Simulation summary

| crystal | symmetry | system | functional | remark | result | lab value |
|---|---|---|---|---|---|---|
| VCoB8 | P21/c | - | r2SCAN | - | volume per atom 7.5 A^3/atom | - |
| IrSiTe | P2/m | no spin | r²SCAN+rVV10 | - | calculated band gap 0.00 eV | - |
| Mn₄B | Pm3̄m | - | r2SCAN | - | volume per atom 13.1 A^3/atom | - |
| NaAlO₂ | I4̄2d | - | HSE06 | - | calculated lowest direct bandgap 6.16 eV | - |
| TiSbCO₅ | C2/m | - | PET-MAD, harmonic, on a structure that the potential relaxed and DFT didn't | - | minimum optical mode frequency at Γ from a machine-learning force field (MLFF, imaginary modes negative) 58 cm^-1; maximum phonon frequency at Γ from a machine-learned interatomic potential (no NAC) 1600 cm^-1; MLIP-predicted frequency of the softest cell-doubling mode (negative for an unstable mode) 17 cm^-1; highest phonon wavenumber calculated with a machine-learning force field 1673 cm^-1 | - |
| NbSe₄ | P4/mcc | (100) surface plane | r2SCAN | - | surface energy per unit area 0.12 J m⁻² | - |
| Nd2Cu2O5 | P42/m | - | r²SCAN+U | - | bulk modulus B 151 GPa | - |
| HfMn₃Co₃Ni | R3̄m | (101̄1) surface plane | r2SCAN | - | surface energy per unit area 2.33 J m⁻² | - |
| MnCo₂As | I4̄m2 | - | r2SCAN | - | maximum local magnetic moment 3.61 Bohr magnetons; saturation magnetic polarisation Js 1.67 T; abs(P(EF)) 66 %; energy change from FM to the most stable non-FM ordering 40 meV per magnetic atom | - |
| V₃(PO₄)₂ | Cmce | - | HSE06 | the magnetic order is undecided | net magnetic moment μ 0.00 μB/atom | - |
| AgCu₃Ni₂Ge₂S₈ | P2 | - | r2SCAN | - | volume per atom 18.7 A^3/atom | - |
| Mn₃Se₂S | P6̄m2 | - | r²SCAN+rVV10 | - | D_calc 5.23 g/cm3; energy relative to the most stable decomposition products 91 meV per atom; E_coh per atom 4.04 eV/atom | - |
| I-Cu₂WS₄ | I4̄2m | - | r²SCAN+rVV10 | - | calculated band gap 1.61 eV | optical gap 2.1 eV (roughly, at an unstated temperature, by diffuse reflectance, on a powder) |
| GeS₂ | C2 | - | HSE06 | - | calculated band gap 3.88 eV | GeS2 (phase not stated): band gap 3.4 eV |
| Sc₆Ni₈Ir₈Si₇ | Fm3̄m | - | r2SCAN | - | shear modulus 72 GPa; Young modulus 194 GPa | - |
| NiGe₂O₅ | P6₃/mmc | - | r²SCAN+U | - | D_calc 5.66 g/cm3; energy relative to the most stable decomposition products 307 meV per atom | - |
| Co₃Ge | Immm | - | r2SCAN | - | volume per atom 11.5 A^3/atom | - |
| Al₄O₅ | P2₁/c | - | PET-MAD, harmonic, on a structure that the potential relaxed and DFT didn't | - | minimum optical mode frequency at Γ from a machine-learning force field (MLFF, imaginary modes negative) 54 cm^-1; maximum phonon frequency at Γ from a machine-learned interatomic potential (no NAC) 899 cm^-1; MLIP-predicted frequency of the softest cell-doubling mode (negative for an unstable mode) 18 cm^-1; frequency of the most unstable phonon mode with a machine-learned interatomic potential (negative, or 0 if all modes are stable) 0 cm^-1; highest phonon wavenumber calculated with a machine-learning force field 899 cm^-1; average vibrational frequency calculated with a machine-learned force field 468 cm^-1 | - |
| SrZr(BO₃)₂ | R3̄ | - | r2SCAN | - | net magnetic moment μ 0.00 μB/atom | - |
| VRhGa2 | P4/mmm | - | r2SCAN | - | formation energy per atom -0.43 eV/atom | - |
| Sr₄O₃ | Pmmm | - | r2SCAN | - | volume per atom 21.9 A^3/atom | - |
| Mg₄VO₅ | R3̄m | - | HSE06 | - | calculated band gap 3.19 eV | - |
| Sc₂NiCu | P4/mmm | (102) surface plane, no spin | r2SCAN | - | surface energy per unit area 1.38 J m⁻² | - |
| CoNi6Pd | Fm-3m | - | r2SCAN | - | calculated band gap 0.00 eV | - |